Experiment gives TiO2 (I41/amd) a band gap of 3.2 eV (anatase).
Q: What does GLLB-SC give for anatase (TiO₂)?
A: The calculated band gap Eg is 4.30 eV.

Q: What does DFT (r2SCAN) give for Si₃C₂Sn [Cmc2₁]?
A: The calculated band gap Eg is 0.00 eV.

Q: What does DFT (LDA) give for an ultrathin sheet of MoReSe₄ [Cm] (3 layers thick)?
A: The calculated band gap Eg is 0.00 eV.

Task: estimate the PBEsol+D3(BJ) result for Cd2Zn4S3Te3 [Cm].
Answer: calculated band gap Eg 0.45 eV

Q: What does PBE+U give for spinel-type Fe₂AlO₄?
A: The calculated band gap Eg is 0.00 eV.

Task: estimate the r2SCAN+rVV10 result for ZrTiSnSe₆ [Cm].
Answer: calculated band gap Eg 0.24 eV

Q: What does WC give for HgPb₃S₄ [Pm3̄m]?
A: The calculated band gap Eg is 0.00 eV.

Q: What does DFT (PBEsol) give for the Li₂VMoO₄(0 1 0) surface [C2/m] (slab thickness = 5.5 Å)?
A: The calculated band gap Eg is 0.00 eV.

Experiment gives bulk CuInS2 (chalcopyrite, I-42d) a band gap of 1.53 eV.
Task: estimate the PBE+D4 result for the (1 1 0) facet of roquesite (CuInS₂) (slab thickness = 3.9 Å).
Answer: calculated band gap Eg 1.35 eV

Q: What does DFT (PBEsol) give for In₃Ga₃As₂Sb₄ [Cm]?
A: The calculated band gap Eg is 0.00 eV.

In experiments on AlP (F-43m), the band gap is 2.45 eV (300 K, indirect).
Task: estimate the GW (G₀W₀@PBE) result for zincblende AlP.
Answer: calculated band gap Eg 2.27 eV

In experiments on bulk CdTe (F-43m), the band gap is 1.5 eV (bulk).
Task: estimate the hybrid DFT (HSE06) result for the zincblende CdTe(1 1 0) surface (slab thickness = 6.8 Å).
Answer: calculated band gap Eg 2.29 eV